{"formula": "Cu2MgSnSe4", "sg": "I-42m", "xc": "r²SCAN", "computed bandgap [eV]": 0.23}
{"formula": "Ta2VRu3Si3", "sg": "Amm2, no. 38", "xc": "SCAN", "magnetic moment per atom [Bohr magnetons per atom]": 0.19}
{"formula": "BaZrPb2O7", "sg": "Imma, no. 74", "xc": "LAK", "electron effective mass [mₑ]": 0.30}
{"formula": "β-Sn", "sg": "I41/amd, no. 141", "case": "biaxially strained by +1% in the (110) plane", "xc": "PBEsol", "density of states within about 0.2 eV of the Fermi energy [states/eV per atom]": 0.481, "mean Fermi speed [10⁵ m/s]": 12.64, "total energy per atom referenced to zero strain [meV/atom]": 1.633, "average in-plane normal stress (+ tensile, − compressive) [GPa]": 0.983}
{"formula": "YScAlN3", "sg": "Imm2, no. 44", "xc": "rSCAN", "remark": "doubtful", "electron effective mass [mₑ]": 0.33}
{"formula": "Co3O4", "sg": "Fd-3m, no. 227", "xc": "LDA", "largest local spin magnetic moment μ_spin [μB]": 2.072, "experimental value": "ordered moment 3.02 μB (normal spinel, for Co)"}
{"formula": "Al4PAs2Sb", "sg": "Cm", "xc": "PET-MAD-S 1.6+D3(BJ) (machine-learned potential)", "Debye characteristic temperature from elastic data [K]": 372.0}
{"formula": "Fe2Co3Ni3", "sg": "Pmmm, no. 47", "case": "biaxially strained by +4.5% in the (001) plane", "xc": "SevenNet-0 (machine-learned potential)", "atomic volume [Å^3/atom]": 11.2}
{"formula": "fluorite-type PtAl2", "sg": "Fm-3m", "xc": "LDA", "remark": "doubtful: it includes the strain energy of another functional's geometry", "formation energy per atom [eV per atom]": -0.89, "experimental value": "formation enthalpy -252 kJ/mol (quoted from the de Boer and Pretorius compilations)"}
{"formula": "zinc-blende GaP", "sg": "F-43m", "xc": "PBE+SOC", "atomic volume [Å^3/atom]": 20.9, "experimental value": "volume 20.24 Å³/atom (diffraction)"}
{"formula": "Ba2PbHfO6", "sg": "Fm-3m", "xc": "PBEsol", "remark": "doubtful", "hole effective mass (harmonic mean over directions) [mₑ]": 1.215}
{"formula": "ZrTe2", "sg": "P-3m1, no. 164", "case": "biaxially strained by +1% in the (0001) plane", "xc": "PW91", "density of states within about 0.2 eV of the Fermi energy [states/eV per atom]": 0.320, "mean Fermi speed [10⁵ m/s]": 5.024}
{"formula": "ordered MoS0.5SeTe0.5", "sg": "P3m1, no. 156", "case": "[11-20]–[0001] shear strain: +6.75%", "xc": "LDA", "computed smallest valence-to-conduction band gap at the same k-point [eV]": 0.886}
{"formula": "Ru6Ge2Si", "sg": "P-6", "case": "+0.5% biaxial strain in the (0001) plane", "xc": "LDA", "atomic volume [Å^3/atom]": 13.8}
{"formula": "Ta2NbC3", "sg": "C2/c, no. 15", "xc": "PBE", "formation energy per atom [eV per atom]": -0.65}
{"formula": "B2 MnRh", "xc": "LDA", "atomic volume [Å^3/atom]": 13.0, "experimental value": "volume 14.20 Å³/atom (diffraction)"}